EAM (force field) gives MoTa (Cmmm) (+0.75% (100) biaxial strain) an energy relative to the unstrained cell of 1.906 meV/atom and a mean in-plane stress, positive in tension of 2.446 GPa.
SevenNet-0 (machine-learned potential) predicts that MgRuPBi (R3m) has a lowest optical phonon at the zone centre (negative if imaginary) of 28.49 cm⁻¹.
GGA-PBE predicts that BaPbSn2O6 (P4/mmm) has a calculated smallest direct gap of 1.417 eV.
HSEsol gives OsSe₂ (Pnnm) a calculated smallest direct gap of 1.178 eV.
LDA (VWN) predicts that AgZr₂ (I4/mmm) has a density of states within about 0.2 eV of the Fermi level of 0.639 states/eV per atom and a mean Fermi velocity of 4.065 10⁵ m/s.
rSCAN gives W₆C₅ (C2/m) (under uniaxial strain of +1.5% in the [100] direction) a density of states within about 0.4 eV of the Fermi level of 0.326 states/eV per atom.
MACE-MPA-0 (machine-learned potential) gives ordered Sn₁.₅Ge₀.₅C (Imm2) (remark: without LO-TO splitting) a highest zone-center phonon of 468 cm-1.
Experimentally, Cu2ZnSnS4 (I-42m) has a = 5.434, c = 10.856 Å (single crystal, single-crystal diffraction) and a density of 4.567 g/cm³ (kesterite, powder, X-ray density, X-ray diffraction). GGA-PBEsol gives Cu2ZnSnS4 (I-42m) a lattice constant a of 5.379 Å, a lattice constant c of 10.78 Å, a density of 4.679 g/cm³, a mean distance to the nearest neighbour of 2.305 Å, a shortest distance from Sn to its first shell of neighbours of 2.443 Å and a longest distance from Sn to its first shell of neighbours of 2.443 Å.